First-principles data

r2SCAN gives Ba2Cu2ZrS5 (C2/m) a highest phonon frequency of 335 cm-1, a highest longitudinal phonon frequency at gamma of 334 cm-1, a mean phonon frequency of 172 cm-1, a Debye temperature of the mean phonon frequency of 331 K, a widest phonon gap of 10 cm-1 and a zero point energy of 32.0 meV/atom. r2SCAN predicts that PdAl (P213) has a highest phonon frequency of 361 cm-1, a mean phonon frequency of 206 cm-1, a Debye temperature of the mean phonon frequency of 396 K, a widest phonon gap of 51 cm-1, a zero point energy of 38.4 meV/atom and an isochoric specific heat at 298 K of 0.341 J/(g K). r²SCAN+rVV10 gives Ba2SnBiAs (P21/m) (remark: may be too low, without LO-TO splitting) a highest phonon frequency of 222 cm-1. r2SCAN predicts that BaFe2OS2 (Pmmn) has a highest phonon frequency of 657 cm-1, a mean phonon frequency of 218 cm-1, a Debye temperature of the mean phonon frequency of 418 K, a widest phonon gap of 141 cm-1, a zero point energy of 40.5 meV/atom and an isochoric specific heat at 298 K of 0.406 J/(g K). r2SCAN predicts that FeB-type zirconium monogermanide has a highest phonon frequency of 256 cm-1, a mean phonon frequency of 178 cm-1, a Debye temperature of the mean phonon frequency of 341 K, a widest phonon gap of 0 cm-1, a zero point energy of 33.0 meV/atom and an isochoric specific heat at 298 K of 0.285 J/(g K). r2SCAN predicts that EuZnSbF (P4/nmm) (remark: may be too low, without LO-TO splitting) has a highest phonon frequency of 271 cm-1. r²SCAN+rVV10 predicts that Mn2VSe6 (C2/m) has a highest phonon frequency of 293 cm-1, a mean phonon frequency of 161 cm-1, a Debye temperature of the mean phonon frequency of 309 K, a widest phonon gap of 0 cm-1, a zero point energy of 30.0 meV/atom and an isochoric specific heat at 298 K of 0.334 J/(g K). r2SCAN predicts that LaRhIn5 (P4/mmm) has a highest phonon frequency of 182 cm-1, a mean phonon frequency of 110 cm-1, a Debye temperature of the mean phonon frequency of 210 K, a widest phonon gap of 0 cm-1, a zero point energy of 20.4 meV/atom and an isochoric specific heat at 298 K of 0.208 J/(g K). As measured, it has a Debye temperature of 245 K (calorimetric, specific heat). r²SCAN+U+rVV10 gives W2O3I4 (P2/m) (remark: has imaginary modes; may be too low, without LO-TO splitting) a highest phonon frequency of 898 cm-1. r2SCAN gives Zr3Cu4Si6 (I4/mmm) a highest phonon frequency of 509 cm-1, a mean phonon frequency of 234 cm-1, a Debye temperature of the mean phonon frequency of 449 K, a widest phonon gap of 115 cm-1, a zero point energy of 43.5 meV/atom and an isochoric specific heat at 298 K of 0.414 J/(g K). r2SCAN gives GdY15O24 (C2) a highest phonon frequency of 609 cm-1, a highest longitudinal phonon frequency at gamma of 607 cm-1, a mean phonon frequency of 318 cm-1, a Debye temperature of the mean phonon frequency of 611 K, a widest phonon gap of 33 cm-1 and a zero point energy of 59.2 meV/atom. r²SCAN+rVV10 gives InTe2 (C2/m) (remark: has imaginary modes; may be too low, without LO-TO splitting) a highest phonon frequency of 176 cm-1. r2SCAN gives SrS4O13 (C2/c) a highest phonon frequency of 1449 cm-1, a highest longitudinal phonon frequency at gamma of 1449 cm-1, a mean phonon frequency of 523 cm-1, a Debye temperature of the mean phonon frequency of 1003 K, a widest phonon gap of 124 cm-1 and a zero point energy of 97.2 meV/atom. r2SCAN predicts that gamma-barium metaphosphate has a highest phonon frequency of 1310 cm-1, a highest longitudinal phonon frequency at gamma of 1310 cm-1, a mean phonon frequency of 494 cm-1, a Debye temperature of the mean phonon frequency of 948 K, a widest phonon gap of 89 cm-1 and a zero point energy of 91.9 meV/atom. r²SCAN+rVV10 predicts that Mn2TaS6 (C2/m) has a highest phonon frequency of 398 cm-1, a mean phonon frequency of 229 cm-1, a Debye temperature of the mean phonon frequency of 439 K, a widest phonon gap of 12 cm-1, a zero point energy of 42.5 meV/atom and an isochoric specific heat at 298 K of 0.414 J/(g K). r²SCAN+rVV10 gives LiBaSb (P63/mmc) a highest phonon frequency of 348 cm-1, a highest longitudinal phonon frequency at gamma of 348 cm-1, a mean phonon frequency of 153 cm-1, a Debye temperature of the mean phonon frequency of 293 K, a widest phonon gap of 93 cm-1 and a zero point energy of 28.4 meV/atom. r2SCAN gives Ba2ErRuO6 (Fm-3m) a highest phonon frequency of 776 cm-1, a mean phonon frequency of 292 cm-1, a Debye temperature of the mean phonon frequency of 560 K, a widest phonon gap of 105 cm-1, a zero point energy of 54.3 meV/atom and an isochoric specific heat at 298 K of 0.321 J/(g K). r2SCAN predicts that Na2ZnSiO4 (Pc) has a highest phonon frequency of 988 cm-1, a highest longitudinal phonon frequency at gamma of 988 cm-1, a mean phonon frequency of 386 cm-1, a Debye temperature of the mean phonon frequency of 741 K, a widest phonon gap of 258 cm-1 and a zero point energy of 71.8 meV/atom. r²SCAN+U predicts that Zn2Mn3O8 (C2/m) has a highest phonon frequency of 743 cm-1, a highest longitudinal phonon frequency at gamma of 723 cm-1, a mean phonon frequency of 405 cm-1, a Debye temperature of the mean phonon frequency of 776 K, a widest phonon gap of 0 cm-1 and a zero point energy of 75.2 meV/atom. r2SCAN gives Y4RhAl (F-43m) a highest phonon frequency of 241 cm-1, a mean phonon frequency of 131 cm-1, a Debye temperature of the mean phonon frequency of 252 K, a widest phonon gap of 29 cm-1, a zero point energy of 24.4 meV/atom and an isochoric specific heat at 298 K of 0.297 J/(g K). r2SCAN predicts that yttrium monoxide (R-3m) (remark: may be too low, without LO-TO splitting) has a highest phonon frequency of 598 cm-1. r²SCAN+rVV10 gives (C10H10N2I)(PF6) (C2/m) (remark: has imaginary modes) a highest phonon frequency of 3233 cm-1. r2SCAN gives C15 TaCo2 (Fd-3m) a highest phonon frequency of 380 cm-1, a mean phonon frequency of 190 cm-1, a Debye temperature of the mean phonon frequency of 364 K, a widest phonon gap of 0 cm-1, a zero point energy of 35.3 meV/atom and an isochoric specific heat at 298 K of 0.231 J/(g K). r²SCAN+U+rVV10 gives Tl2MnBr4Cl2 (I4/mmm) (remark: has imaginary modes; may be too low, without LO-TO splitting) a highest phonon frequency of 358 cm-1.